DFT results

Crystal & Space group & System & expt. & Method & Remark & Result \\
\hline
tetragonal TaZn$_3$ & P4/mmm & - & - & r2SCAN+SOC & - & cell volume per atom 14.8 A^3/atom \\
rhombohedral K$_3$ScCl$_6$ & R$\bar{3}$ & - & - & LDA & doubtful: it includes the strain energy of another functional's geometry & ΔE$_f$ -2.23 eV/atom \\
YTaGe & P4/nmm & - & - & r2SCAN+SOC & - & density of states within about 0.2 eV of the Fermi energy 0.924 states/eV per atom \\
trigonal Cs$_2$CoS$_2$F & P$\bar{3}$m1 & - & - & HSE06 & - & lowest zone-center optical phonon frequency (negative if imaginary) 48.07 cm⁻¹ \\
orthorhombic TiPTe & Immm & at the lattice parameters of TiPSe & - & PBEsol & - & lowest zone-center optical phonon frequency (negative if imaginary) 139.2 cm⁻¹ \\
L12 TiIr$_3$ & Pm$\bar{3}$m & - & - & MS2 & - & density of states within about 0.2 eV of the Fermi energy 0.659 states/eV per atom; mean Fermi speed 4.796 10⁵ m/s \\
cubic Ru$_2$GaAl & Fm$\bar{3}$m & at the lattice parameters of Co$_2$GaAl & - & SOGGA & without LO-TO splitting & highest optical phonon frequency at Γ 431 cm⁻¹ \\
rhombohedral SnSi$_4$C$_5$ & R3m & - & - & r²SCAN & - & cell volume per atom 11.4 A^3/atom \\
rhombohedral Mg$_2$Be$_3$STe$_4$ & R3m & - & - & HLE17 & - & effective mass of electrons 0.37 m0 \\
cubic perovskite BaNbO$_3$ & - & - & volume = 13.18 Å³/atom (diffraction) & HSE06 & - & cell volume per atom 13.6 A^3/atom \\
rhombohedral Sr$_3$Sc$_4$O$_9$ & R$\bar{3}$ & - & - & EV93 & - & effective mass of electrons 1.36 m0 \\
YZn2Ge & P4/mmm & +0.8% biaxial strain in the (001) plane & - & SCAN+rVV10 & - & cell volume per atom 18.4 A^3/atom \\